DFT results

LAK predicts that InGaAlN3 (space group P3m1) (-1.6% equibiaxial strain in (0001)) has an average volume per atom of 12.4 Å³ per atom.
LDA predicts that LiC (space group Immm) (+1.6% biaxial strain in the (001) plane) has an average volume per atom of 11.2 Å³ per atom. Experiment gives unstrained LiC (Immm) a volume of 11.99 Å³/atom (diffraction).
PBE predicts that TiNbMoRh (space group F-43m) has an average volume per atom of 15.8 Å³ per atom.
PET-MAD-S 1.6 (machine-learned potential) gives TiAl (space group P2/m) an average volume per atom of 16.2 Å³ per atom.
PET-OMAD-S (machine-learned potential) predicts that sinoite (Si2N2O) (at 12 GPa) has an average volume per atom of 10.6 Å³ per atom. Experiment gives Si2N2O (Cmc21) at ambient pressure a volume of 11.82 Å³/atom (diffraction).
GFN1-xTB (tight binding) gives InGaN2 (space group P3m1) (-1% equibiaxial strain in (0001)) an average volume per atom of 14.8 Å³ per atom.
LAK gives GeSiC2 (space group P-4m2) an average volume per atom of 11.4 Å³ per atom.
SCAN predicts that Pb2SnS2Se (space group I4/mmm) has an average volume per atom of 26.5 Å³ per atom.
r2SCAN predicts that B1 PbSe (at 6 GPa) has an average volume per atom of 26.8 Å³ per atom. Experimentally, PbSe (Fm-3m) at ambient pressure has a volume of 28.67 Å³/atom (298 K, diffraction).
SCAN gives BeWO4 (space group F-43m) an average volume per atom of 19.8 Å³ per atom.
GFN1-xTB (tight binding) predicts that Al2AsP (space group P-4m2) (3 + 3 superlattice) has an average volume per atom of 21.5 Å³ per atom.
LDA predicts that RhCuAl2 (space group Fm-3m) has an average volume per atom of 12.8 Å³ per atom.
PBEsol gives omega-phase Ti (at 12 GPa) an average volume per atom of 15.0 Å³ per atom. Measurements on Ti (P63/mmc) at ambient pressure find a volume of 17.64 Å³/atom (diffraction).
PBEsol predicts that tetragonal Pt2Si (at 6 GPa) has an average volume per atom of 14.9 Å³ per atom. Experiment gives Pt2Si (I4/mmm) at ambient pressure a volume of 15.49 Å³/atom (diffraction).
MACE-MPA-0 (machine-learned potential) predicts that HfAu2Sn (space group Fm-3m) has an average volume per atom of 20.4 Å³ per atom.
PET-OMat-S (machine-learned potential) predicts that vacancy-ordered double perovskite Rb2SnCl6 (space group Fm-3m) has an average volume per atom of 31.7 Å³ per atom. In experiments on Rb2SnCl6 (Fm-3m), the volume is 28.94 Å³/atom (diffraction).
r2SCAN gives rock-salt AgBr (space group Fm-3m) an average volume per atom of 24.2 Å³ per atom. Measurements on it find a volume of 24.07 Å³/atom (diffraction).
MACE-MPA-0 (machine-learned potential) predicts that HfZrC2 (space group R-3m) has an average volume per atom of 12.9 Å³ per atom.
r2SCAN predicts that ZrNbCN (space group I41md) has an average volume per atom of 11.8 Å³ per atom.
PBEsol predicts that Be (space group P63/mmc) has an average volume per atom of 7.9 Å³ per atom. Measurements on it find a volume of 8.11 Å³/atom (diffraction).
PET-MAD-S 1.6 (machine-learned potential) predicts that InAuPdSn (space group P3m1) has an average volume per atom of 21.2 Å³ per atom.
vdW-DF-C09 gives Ca3PbSe4 (space group Pm-3m) an average volume per atom of 26.5 Å³ per atom.
PBE gives B2 RhAl (space group Pm-3m) an average volume per atom of 13.5 Å³ per atom.
rev-vdW-DF2 predicts that antifluorite Li2S (space group Fm-3m) has an average volume per atom of 15.4 Å³ per atom. Experimentally, Li2S (Fm-3m) has a volume of 15.62 Å³/atom (diffraction).
PBEsol predicts that rock-salt SrS (space group Fm-3m) (-0.75% equibiaxial strain in (001)) has an average volume per atom of 26.2 Å³ per atom. Experiment gives unstrained SrS (Fm-3m) a volume of 27.27 Å³/atom (diffraction).
PBEsol predicts that fluorite-type NiSi2 (-0.75% axial strain in the [001] direction) has an average volume per atom of 13.0 Å³ per atom. When unstrained NiSi2 (Fm-3m) is measured, the volume is 13.17 Å³/atom (diffraction).
PBEsol predicts that zinc-blende SiGe (space group F-43m) has an average volume per atom of 21.5 Å³ per atom.
LDA predicts that MgCdS2 (space group P-4m2) has an average volume per atom of 22.9 Å³ per atom.
PBEsol predicts that β-MoB (space group Cmcm) has an average volume per atom of 10.2 Å³ per atom. Measurements on MoB (I41/amd) find a volume of 10.23 Å³/atom (diffraction).
PET-OMAD-S (machine-learned potential) gives CsCl-type MgRh (space group Pm-3m) an average volume per atom of 14.6 Å³ per atom. Measurements on it find a volume of 14.88 Å³/atom (diffraction).
PBEsol+D3 gives cubic BaF2 (space group Fm-3m) an average volume per atom of 19.2 Å³ per atom. Experimentally, it has a volume of 19.86 Å³/atom (diffraction).
PBE gives HfIr3 (space group Pm-3m) an average volume per atom of 15.6 Å³ per atom. In the lab, HfIr3 (Pm-3m) shows a volume of 15.23 Å³/atom (diffraction).